First-principles data

When α-quartz SiO2 in P3121 is calculated with the RPA on formation and cohesion (on r2SCAN's orbitals), the RPA energy of formation ΔEf is -3.06 eV/atom and the RPA cohesive energy is 6.18 eV/atom. In experiments on it, the formation enthalpy is -910.6 kJ/mol (298.15 K, CODATA key value) and the cohesive energy is 1851 kJ/mol, or 6.395 eV per atom (quartz, 0 K).
We ran r2SCAN on Cu2ZnO4 in Fd-3m and found that its spin-spiral stabilization energy relative to the most stable collinear configuration is 5.5 meV per magnetic atom, its magnitude of the spin-spiral wave vector q is 241 ° per nm, its spin-spiral wavelength λ is 15 Å and its deviation from collinearity of the nearest mutually rotated spins in the spin spiral is 50 °.
We ran r2SCAN+rVV10 on ZnBeTe2 in P-4m2 and found that its ΔEf is -0.48 eV/atom.
We ran r2SCAN+rVV10 on Ni11IrTa6Te12(100) in Cm (no spin) and found that its surface energy per unit area is 0.19 J m-2.